When Sb$_2$STe$_2$ in Cm is calculated with SevenNet-0+D3(BJ) (machine-learned potential) (remark: without LO-TO splitting), the maximum zone-center phonon frequency (no LO-TO splitting) is 255 cm⁻¹. We ran LDA on Al$_2$NP in R3m and found that its lowest q = 0 optical phonon frequency ν$_{opt}$ (minus sign if imaginary) is 154.1 cm⁻¹. Experiment gives Ni (Fm-3m) an ordered moment of 0.62 μB (for Ni, neutron scattering). When Ni in Fm-3m is calculated with TPSS, the density of states within about 0.2 eV of the Fermi energy is 1.628 states/eV per atom, the mean carrier speed at the Fermi energy is 2.845 10⁵ m/s, the degree of spin polarisation around E$_F$ is -79.24 % and the largest local magnetic moment (spin contribution) is 0.663 μB. When TaZrSi$_2$ in Pmc2$_1$ is calculated with MACE-MPA-0 (machine-learned potential), the bulk modulus is 173 GPa. We ran GFN1-xTB (tight binding) on an atomically thin sheet of TiSSe (in-plane uniaxial ε = +3%, ⊥ shortest lattice translation, other dimensions kept constant) (remark: doubtful: so small a gap may close between the k-points) and found that its computed VBM–CBM gap is 0.06 eV. When RuRhNi$_2$Al$_4$ in R-3m is calculated with SevenNet-0 (machine-learned potential), the volume is 12.9 A^3/atom. When TaNbP2 in Imm2 (+1% uniaxial strain along [010]) is calculated with GGA-PBEsol, the a-axis length is 3.297 Å, the length of lattice vector b is 3.354 Å, the lattice parameter c is 11.25 Å, the mass density is 8.960 g/cm^3, the average nearest-neighbor distance ⟨d$_{NN}$⟩ is 2.516 Å and the shortest P nearest-neighbour distance is 2.511 Å. Experiment gives unstrained BaTiO3 (Pm-3m) a volume of 12.86 Å³/atom (diffraction). When cubic BaTiO3 in Pm-3m (+0.75% biaxial strain in the (110) plane) is calculated with rigid-ion Morse (force field), the volume is 13.0 A^3/atom. When Hf$_3$ZrN$_4$ in Pm-3m is calculated with GGA-PBEsol, the volume is 11.5 A^3/atom. We ran vdW-DF-cx on Cs$_3$Cl$_2$Br in Immm (remark: without LO-TO splitting) and found that its maximum zone-center phonon frequency (no LO-TO splitting) is 118 cm⁻¹. We ran GGA-PBE on TiSiO$_4$ in F-43m (same cell size and shape as ZrSiO$_4$) and found that its bulk modulus is 63 GPa. Measurements on TiRu (Pm-3m) find a volume of 14.47 Å³/atom (diffraction). When B2 TiRu is calculated with LDA, the volume is 13.8 A^3/atom. When Sn$_3$Si$_5$ in Pmm2 is calculated with GGA-PBEsol, the isotropic shear modulus μ (Hill approximation) is 36.57 GPa, the modulus of elasticity (Hill average) is 92.90 GPa, the VRH Poisson's ratio is 0.270, the estimated Vickers hardness (empirical correlation) is 5.521 GPa, the polycrystalline P-wave velocity is 5.298 km s⁻¹ and the polycrystalline shear wave velocity is 2.972 km s⁻¹. In the lab, unstrained FeI2 (P-3m1) shows an ordered moment of 3.7 μB (for Fe). When FeI$_2$ in P-3m1 (+2% uniaxial deformation along [11-20]) is calculated with rev-vdW-DF2, the density of states within about 0.4 eV of the Fermi energy is 1.054 states/eV per atom, the largest local magnetic moment (spin contribution) is 3.344 μB, the total energy per atom referenced to zero strain is 1.940 meV per atom and the uniaxial stress (tension positive) is 0.935 GPa. We ran Stillinger-Weber (force field) on CdHgS$_2$ in P-4m2 ([110], [001] shear strain component = +6.75%) and found that its lowest q = 0 optical phonon frequency ν$_{opt}$ (minus sign if imaginary) is 101.6 cm⁻¹. When RhIrO$_4$ in Cmmm (-2% equibiaxial strain in (100)) is calculated with GGA-PBE, the density of states within about 0.2 eV of the Fermi energy is 0.536 states/eV per atom, the total energy per atom referenced to zero strain is 18.00 meV per atom and the average in-plane normal stress (+ tensile, − compressive) is -13.53 GPa. In the lab, unstrained IrSe2 (Pnma) shows a volume of 19.35 Å³/atom (diffraction). When IrSe$_2$ in P-3m1 (+1.2% equibiaxial strain in (0001)) is calculated with LDA, the volume is 19.1 A^3/atom. When PdGe in P6$_3$/mmc is calculated with r²SCAN (remark: without LO-TO splitting), the maximum zone-center phonon frequency (no LO-TO splitting) is 187 cm⁻¹. We ran optB88-vdW on PtReS$_4$ in P2/m (same cell size and shape as PtReSe$_4$) and found that its density of states within about 0.2 eV of the Fermi energy is 0.680 states/eV per atom. When Zr$_3$TiN$_4$ in R-3m is calculated with GGA-PBEsol, the volume is 11.2 A^3/atom. We ran GGA-PBE on Ge$_2$STe in Pm (+0.8% equibiaxial strain in (001)) (remark: without LO-TO splitting) and found that its maximum zone-center phonon frequency (no LO-TO splitting) is 260 cm⁻¹. When NbWAl10 in P312 (+0.75% biaxial strain in the (0001) plane) is calculated with GGA-PBEsol, the volume is 15.7 A^3/atom. We ran GGA-PBEsol on TaNbN in P4/nmm and found that its density of states within about 0.2 eV of the Fermi energy is 0.598 states/eV per atom. We ran SevenNet-0 (machine-learned potential) on Al$_2$InN$_3$ in C2/m and found that its volume is 10.2 A^3/atom. We ran LDA on Ge2SiC in R3m (at 8 GPa) and found that its volume is 14.1 A^3/atom. When NaBiS2 (alloy, Fm-3m) is measured, the band gap is 1.4 eV (nanostructure, optical absorption). When NaBiS$_2$ in R-3m is calculated with HSE06@PBE, the computed VBM–CBM gap is 2.13 eV. When SiSe2 (phase not stated) is measured, the density is 3.665 g/cm³. When SiSe$_2$ in P6$_3$/mmc is calculated with rev-vdW-DF2, the mass density is 5.039 g/cm^3, the average nearest-neighbor distance ⟨d$_{NN}$⟩ is 2.576 Å, the a-axis length is 3.512 Å, the lattice parameter c is 11.48 Å and the smallest separation between any silicon atom and another atom is 2.576 Å. When B2 CuZr ((111) biaxial strain, ε$_∥$ = +3%, ε$_⊥$ = 0) is calculated with GGA-PBE, the mean carrier speed at the Fermi energy is 2.920 10⁵ m/s, the degree of spin polarisation around E$_F$ is -11.05 %, the largest local magnetic moment (spin contribution) is 0.228 μB, the total energy per atom referenced to zero strain is 22.64 meV per atom and the average in-plane normal stress (+ tensile, − compressive) is 6.830 GPa. We ran GGA-PBE on WPb$_2$ in P6$_2$22 (1 GPa) and found that its a-axis length is 5.545 Å, its lattice parameter c is 7.619 Å, its mass density is 14.69 g/cm^3, its average nearest-neighbor distance ⟨d$_{NN}$⟩ is 2.989 Å, its shortest W nearest-neighbour distance is 2.989 Å and its d$_{max}$ from W to its first coordination shell is 3.227 Å. We ran HSEsol on Sr3SiSe in P3m1 and found that its computed VBM–CBM gap is 0.93 eV. When Ga2B3P5 in Imm2 is calculated with MACE-MPA-0 (machine-learned potential) (remark: without LO-TO splitting), the maximum zone-center phonon frequency (no LO-TO splitting) is 488 cm⁻¹. When GaIn$_2$BSb$_4$ in Pm is calculated with r²SCAN, the density of states within about 0.2 eV of the Fermi energy is 0.077 states/eV per atom.